Simulation summary

Na$_{3}$Cu$_{3}$SeS$_{2}$ in No. 63; HSE; calculated band gap: 1.7 eV
Mg$_{2}$TiON$_{2}$ in No. 164; HSE (remark: with a line 77% as strong at 741 cm⁻¹); position of the strongest Raman peak (HSE06): 500 cm⁻¹
Sc$_{2}$CN in No. 166; r²SCAN; shear elastic modulus: 102 GPa; Young's modulus of elasticity: 258 GPa
ScTi$_{2}$B$_{2}$N$_{2}$ in No. 194, spin-orbit: if heavy; r²SCAN; r2SCAN square-wire resistivity ρ (w = 8 nm, T = 300 K, any SOC correction included): 46.8 μΩ-cm
KTaO$_{3}$ in No. 221, temperature: 300; HSE; κ$_{L}$ along the highest-κ$_{L}$ direction (BTE, HSE06, 300 K): 6.57 W m⁻¹ K⁻¹; orientation-averaged phonon thermal conductivity at 300 K excluding phonon-isotope scattering (BTE with the HSE06 hybrid functional): 6.60 W m⁻¹ K⁻¹; Γ$_{4ph}$/Γ$_{total}$ of heat-carrying modes (300 K, BTE, HSE06): 31.9 %; phonon mean-free-path at a normalised accumulated thermal conductivity of 0.5 at 300 K (Peierls–Boltzmann equation, HSE06): 3.5 nm; κ$_{lat}$ (a axis, 300 K, HSE06 BTE): 6.57 W m⁻¹ K⁻¹; κ$_{lat}$ along the b axis at 300 K from the phonon Boltzmann equation in HSE06: 6.57 W m⁻¹ K⁻¹ [observed: thermal conductivity = 13.1 W/(m K) (300 K)]
Pd$_{6}$PH$_{3}$ in No. 99, spin-orbit: if heavy; r²SCAN; ω$_{log}$ (r2SCAN, with any SOC correction): 24.6 meV; defect-free London length λ$_{L}$ calculated with r2SCAN, including the spin-orbit correction if any: 58 nm; ξ$_{0}$ (clean limit, r2SCAN + any SOC correction): 87 nm; relative width of the superconducting gap distribution on the Fermi surface in r2SCAN, with any spin-orbit coupling correction: 117 %; λ$_{ep}$⟨(ħω)²⟩ in r²SCAN, including any correction for spin–orbit coupling: 1008 meV²
AlGeO3 in P-31m; HSE; volume per atom: 12 A^3/atom
VOF2 in Cmcm; r2SCAN+U+rVV10; density: 3.71 g/cm^3; energy relative to competing phases: 100 meV/atom [observed: VOF2 (phase not stated): density = 3.396 g/cm³ (293 K, pycnometry)]